SOGGA gives Pd₃TeS₄Se (R3, No. 146) an electronic DOS in a window of about ±0.4 eV centered on the Fermi energy of 0.398 states/eV per atom.

MS0 gives Bi₂Ba₂O₂TeS₂ (C2/m, No. 12) (remark: doubtful: it includes the strain energy of another functional's geometry) a ΔE_mix vs. C2/m Ba₂Bi₂O₂S₃ and C2/m Ba₂Bi₂O₂Te₃ of 25.79 meV atom⁻¹.

DFT (PBEsol) predicts that β-Ga2O3 (C2/m) (at 15 GPa) has a calculated direct band gap of 2.840 eV. In experiments on Ga2O3 (β, C2/m) at ambient pressure, the smallest direct gap is 4.9 eV (ARPES).

hybrid DFT (HSE06) gives sodium cadmium phosphate (I4̄, No. 82) a calculated direct band gap of 5.494 eV.

EV93 gives β-Ge3N4 (P63/m) (+2.4% shear strain between [1-100] and [11-20]) an average ε∞ of 4.795 and an isotropically averaged refractive index n(λ → ∞) of 2.190. As measured, unstrained Ge3N4 (Fd-3m) has a refractive index of 2.4 (Brillouin scattering combined with laser ultrasonics).

BLYP gives La3CuGe3 (Imm2) (-2% biaxial strain in the (001) plane) an electronic DOS in a window of about ±0.2 eV centered on the Fermi energy of 0.778 states/eV per atom.

DFT (PBEsol) predicts that the Ta-Rh-Ni-Au compound TaRhNiAu (I4̄m2, No. 119) has a K0 of 249 GPa.

DFT (r2SCAN) gives sodium thorium gold selenide (Na₂ThAu₂Se₄) (C2/m, No. 12) (remark: doubtful: the gap is so narrow that the bands may be inverted) an effective mass of electrons of 0.17 m₀.

MACE-MPA-0 (machine-learned potential) predicts that titanium tantalum aluminum carbide (Ti₅TaAl₂C₄) (P3̄m1, No. 164) has a G_VRH of 108.2 GPa, a modulus of elasticity (Hill average) of 262.0 GPa, an elastic constant C11 of 367.6 GPa, an elastic constant C12 of 117.9 GPa, an elastic constant C13 of 65.01 GPa and an elastic constant C33 of 200.8 GPa.

PET-OMat-S (machine-learned potential) predicts that manganese(II) telluride (P6₃mc, No. 186) (fixed CdTe cell) has a softest optical mode frequency at q = 0 (negative if unstable) of 38.73 cm⁻¹.

DFT (PBEsol) gives Ir5CuAl4 (P4/mmm) an elastic constant C33 of 388.0 GPa, an elastic constant C44 of 142.2 GPa, a Poisson's ratio (Voigt–Reuss–Hill average) of 0.279, a polycrystalline P-wave velocity of 5.446 km s⁻¹, a vt (polycrystal) of 3.015 km s⁻¹ and a θD from elastic constants of 422.9 K.

BEEF-vdW gives Pd2AgZn (Fm-3m) a softest optical mode frequency at q = 0 (negative if unstable) of 125.8 cm⁻¹.

DFT (PBEsol) predicts that SnSi2C3 (Imm2) has a cell volume per atom of 12.0 Å³ per atom.

DFT (PBEsol) gives calcium mercury zinc sulfide (CaHg₂ZnS₄) (P3m1, No. 156) a cell volume per atom of 24.9 Å³ per atom.

DFT (PBEsol) predicts that the Zn-Au-Sn compound Zn₃Au₄Sn (Im3̄m, No. 229) has a calculated bandgap energy of 0.00 eV.

DFT (PBEsol) predicts that yttrium aluminum telluride (YAlTe₃) (P2₁/m, No. 11) has a softest optical mode frequency at q = 0 (negative if unstable) of 29.81 cm⁻¹.

r2SCANh gives Zr2SiGeO8 (I-4m2) (+2% biaxial strain in the (110) plane) a calculated direct band gap of 6.265 eV.

DFT (r2SCAN) predicts that manganese aluminum hydride (MnAlH₆) (R3̄, No. 148) (remark: doubtful: it relaxed to a cell whose proportions differ from the given one's by over 8%) has a vt (polycrystal) of 3.819 km s⁻¹ and a θD from elastic constants of 584.9 K.

PET-OMAD-S+D3(BJ) (machine-learned potential) gives Ba₆SSe₃Te₂ (C2/m, No. 12) a formation energy from the elements of -1.97 eV/atom.

vdW-DF2 predicts that Ti4IrRh (P4/mmm) has an electronic DOS in a window of about ±0.2 eV centered on the Fermi energy of 0.496 states/eV per atom.

DFT (r2SCAN) gives TaHfV2N4 (Pmm2) a formation energy from the elements of -1.32 eV/atom.

DFT (r2SCAN) gives Fe4Al3Ge (P4/mmm) a magnetization M of 0.23 μB/atom.

r2SCAN+D3(BJ)-ATM gives Zr2TaNb5O12 (P1) (remark: doubtful: it includes the strain energy of another functional's geometry) a ΔE_mix vs. R3̄ ZrNb₃O₆ and R3̄ ZrTa₃O₆ of -1.891 meV atom⁻¹.

DFT (r2SCAN) gives K2TeBr4I2 (I4/m) a hole effective mass (harmonic mean over directions) of 1.124 m₀.